First-principles data

With PBEsol, we obtain for a neutral Kr interstitial in GeSi5N8 (space group Pm) (28-atom cell, from the pure elements) a ΔE_f of 4.18 eV.
With PBEsol, we obtain for Ba2SrTi3O9 (space group Amm2, #38) a formation enthalpy of -3.24 eV/atom.
Calculations on ordered Ge0.5Si0.5O2(001) (space group P21/c, #14) (t_film = 4.7 Å) with PBE0@PBE yield an E_vac − E_CBM of 2.96 eV.
Calculations on A-type scandium sesquioxide(0001) (t_film = 11.1 Å) with PBEsol yield an E_vac − E_CBM of 3.15 eV.
With PBEsol, we obtain for the (010) surface of Sr3P4 (space group Fdd2) (4.3 Å film) an ionization energy of 3.28 eV.
Calculations on Pt3ZnSO5 (space group Pm, #6) with WC (remark: doubtful: it includes the strain energy of another functional's geometry) yield a formation enthalpy of -0.79 eV/atom.
With PBEsol, we obtain for B substituting for S in Ni2SeS (space group P3m1) (1 in 9) an average DOS within approximately ±0.4 eV of the Fermi level of 0.621 states/eV per atom.
Calculations on InAlBAs3(11-20) (space group P3m1, #156) (t_film = 5.9 Å) with WC yield an E_vac − E_CBM of 4.22 eV.
With MACE-MPA-0 (machine-learned potential), we obtain for Sn substituting for Ti in δ-titanium(III) nitride (on 1 of 16 sublattice sites) a substitutional energy of 6.27 eV.
With revPBE, we obtain for a neutral Al vacancy in lithium aluminum tetrabromide (space group Cmmm, #65) (48-atom supercell) (remark: doubtful: the moment doesn't fit the electron count, so bands are partly filled on this k-mesh) a M_tot per cell of 2.685 μB and a max. atomic spin moment m_s of 0.276 μB.
With PBE, we obtain for O substituting for N (next to 3 Ge) in ordered Ge1.5Si1.5N4 (space group P-6, #174) (doped with 6.25% oxygen) (remark: doubtful) a M_tot per cell of 0.333 μB and a max. atomic spin moment m_s of 0.035 μB.
With PBEsol, we obtain for neutral interstitial N in tungsten mononitride (space group P63mc, #186) (36-atom supercell) an average DOS within approximately ±0.4 eV of the Fermi level of 0.524 states/eV per atom.
Calculations on neutral H in an interstitial position in Ga5N2P2As (space group R3m, #160) (40-atom supercell) with r²SCAN yield an average DOS within approximately ±0.4 eV of the Fermi level of 0.071 states/eV per atom.
Calculations on a slab cut parallel to the (110) plane of YSc2N3 (~9 Å thick ({100} of the parent cubic lattice), outermost Y replaced by Al) with PBEsol yield an E_vac − E_CBM of 3.85 eV.
With PBEsol, we obtain for Hf2Zr3C2N3(010) (space group Immm, #71) (t_film = 4.6 Å) an avg. NN distance r_NN of 2.194 angstrom, a vertical distance between the film's topmost and bottommost nuclei of 2.436 angstrom and a minimum distance between any two atoms of 2.123 angstrom.
With PET-OMAD-S (machine-learned potential), we obtain for In2Al3GaN6 (space group Cm) a mean atomic volume of 12.1 A^3/atom.
Calculations on Be2CdZnTe4 (space group Cm) with revPBE+D3 yield a formation enthalpy of -0.21 eV/atom.
With r²SCAN, we obtain for a neutral Si vacancy (site 4 of 5) in ordered Si2.5Ge1.5C (space group Cm, #8) (30-atom supercell) (remark: doubtful: a label or description may not fit the structure that was computed) an average DOS within approximately ±0.4 eV of the Fermi level of 0.158 states/eV per atom.
Calculations on neutral interstitial N in TiNbCN (space group R3m, #160) (28-atom cell, μ_i = μ_i(pure element)) with MACE-MPA-0 (machine-learned potential) yield a ΔE_f of 2.46 eV.
Calculations on hcp nickel(10-10) (t_film = 4.2 Å) with EAM (force field) yield a surface energy σ of 1.76 J/m2. As measured, Ni (Fm-3m) has a mean surface energy of 1.9 J/m² (at high temperature, weighted wire creep).
With HSE06@PBE, we obtain for a sheet of GeS2 (space group P42/nmc) (2 layers) a theoretical direct band gap of 2.583 eV.
Calculations on D022 NbPd3(100) (t_film = 5.8 Å) with PET-MAD-S 1.6 (machine-learned potential) yield a surface energy σ of 2.22 J/m2.
With r²SCAN, we obtain for NaNO2 (space group Imm2) a theoretical band gap E_g of 2.86 eV. Measurements on NaNO2 (Imm2) find an optical gap of 3.14 eV (293.15 K, optical absorption edge).
Calculations on cubic disilver oxide(111) (t_film = 10.9 Å) with PBEsol yield an ionization energy of 5.04 eV.